Computed values

Task: estimate the HSE06 result for Zr3Al (Pm-3m, No. 221).
Answer: μ_spin(Zr) 0.00 Bohr magnetons

Measurements on Eu (phase not stated) find a Debye temperature of 118 K (from elastic constants, at 0 K).
Task: estimate the BLYP result for Eu (Im-3m, No. 229).
Answer: longitudinal acoustic velocity (vL) 2.04 km s⁻¹, shear wave velocity 1.18 km s⁻¹ and Debye temperature θD 103 K

Experiment gives AgBr (Fm-3m) a band gap of 2.6 eV (optical excitation energy).
Q: What does r²SCAN with independent particles and HSE06's gap, where absorption reaches 1 per μm give for rock-salt AgBr (using the r²SCAN-relaxed structure) (remark: by direct transitions alone, 1.74 eV above the indirect gap)?
A: The calculated optical bandgap (Eg^opt) is 3.77 eV.

In the lab, PtHg (tetragonally distorted cubic, P4/mmm) shows a Debye temperature of 206 K (from recoil-free fraction, two-phase PtHg + Hg2Pt sample, 199Hg Mössbauer spectroscopy).
Task: estimate the r²SCAN+D3 result for PtHg (P4/mmm, No. 123).
Answer: longitudinal acoustic velocity (vL) 3.47 km s⁻¹, shear wave velocity 1.46 km s⁻¹ and Debye temperature θD 189 K

Q: What does vdW-DF3-opt2 give for Na2Ti2As2O (I4/mmm, No. 139)?
A: The net magnetization is 0.03 μB/atom.

Experiment gives AlP (F-43m) a zone-centre LO phonon of 62.1 meV, or 501 cm⁻¹ (zincblende).
Q: What does B3LYP give for zinc-blende AlP?
A: The highest Γ phonon frequency (with NAC) is 496 cm^-1 and the longitudinal optical phonon frequency at the Γ point is 496 cm^-1.

Task: estimate the vdW-DF2 result for wurtzite-derived BeSiN2.
Answer: isotropic modulus of rigidity 178 GPa, isotropic modulus of elasticity E 415 GPa, Poisson coefficient ν in the isotropic approximation 0.166, elastic stiffness coefficient c11 477 GPa, elastic stiffness coefficient c12 101 GPa and elastic stiffness coefficient c13 60.2 GPa

In experiments on ErPdSb (F-43m), the Young's modulus is 123 GPa (half-Heusler, polycrystal, PEM).
Task: estimate the r²SCAN+D3 result for half-Heusler ErPdSb.
Answer: isotropic modulus of rigidity 52.2 GPa, isotropic modulus of elasticity E 134 GPa, Poisson coefficient ν in the isotropic approximation 0.286, elastic stiffness coefficient c11 167 GPa, elastic stiffness coefficient c12 73.7 GPa and elastic stiffness coefficient c13 73.7 GPa

Task: estimate the BEEF-vdW result for GdScS3 (Pnma) (remark: in its own antiferromagnetic order).
Answer: net magnetization 0.00 μB/atom

In experiments on TaPd3 (I4/mmm), the formation enthalpy is -144.4 kJ/mol (direct synthesis calorimetry at 1473 K).
Task: estimate the vdW-DF2 result for TiAl3-type TaPd3.
Answer: formation energy -0.39 eV per atom

Measurements on BaZrO3 (Pm-3m) find a = 4.193 Å (cubic perovskite).
Q: What does LDA give for cubic perovskite BaZrO3?
A: The lattice parameter a is 4.147 Å.

As measured, LaPO4 (P21/c) has a volume of 12.74 Å³/atom (diffraction).
Q: What does B3LYP give for LaPO4 (P2_1/c, No. 14)?
A: The average volume per atom is 13.2 A^3/atom.

As measured, YF3 (Pnma) has a volume of 11.96 Å³/atom (diffraction).
Task: estimate the PBE0 result for beta-YF3.
Answer: average volume per atom 12.2 A^3/atom

Q: What does r²SCANh give for alpha-NbO2 (I41/a)?
A: The calculated Eg^dir is 1.48 eV.

As measured, CuTe (Pmmn) has a formation enthalpy of -6 kcal/mol (298 K).
Task: estimate the revPBE+D3 result for vulcanite CuTe.
Answer: formation energy 0.03 eV per atom

Experiment gives Th2S3 (Pnma) a = 10.99, b = 3.96, c = 10.85 Å (diffraction, on the paper's own axes).
Task: estimate the LAK result for Th2S3 (Pnma, No. 62).
Answer: lattice parameter a 10.987 Å, length of lattice vector b 3.961 Å and cell length c 11.262 Å